Computed values

## Ga2CuSn in Pmm2
DFT-r2SCAN results
remark: doubtful
avg. Fermi velocity vF: 9.605 10⁵ m/s

## Al2PCl in R-3m, on the lattice of In2PCl
DFT-PBEsol results
remark: doubtful
avg. Fermi velocity vF: 5.158 10⁵ m/s

## GdYO2 in R3m, +2% biaxial strain in the (0001) plane
revPBE results
avg. Fermi velocity vF: 1.675 10⁵ m/s
maximum spin magnetic moment on a single atom: 6.774 Bohr magnetons

## MnS in P63/mmc
DFT (LDA) results
avg. Fermi velocity vF: 2.913 10⁵ m/s
maximum spin magnetic moment on a single atom: 3.303 Bohr magnetons
experiment: MnS (Fm-3m): ordered moment 4.54 μB (powder, for Mn, 4.2 K, neutron diffraction)

## HfN₂Nb in P4/mmm, #123
DFT-PBE results
remark: doubtful
avg. Fermi velocity vF: 8.291 10⁵ m/s

## niobium phosphide in P6₃/mmc, #194, started as NiAs type
DFT-PBEsol results
remark: doubtful
avg. Fermi velocity vF: 3.238 10⁵ m/s

## CeO in Fm-3m, -1.5% biaxial strain in the (111) plane, other dimensions held
DFT-PBEsol results
avg. Fermi velocity vF: 2.078 10⁵ m/s
energy difference ΔE with respect to the unstrained lattice: 8.864 meV per atom
average in-plane stress (tensile positive): -6.008 GPa

## auricupride (AuCu₃), on the lattice of PdCu3
DFT-r2SCAN results
remark: doubtful
avg. Fermi velocity vF: 8.844 10⁵ m/s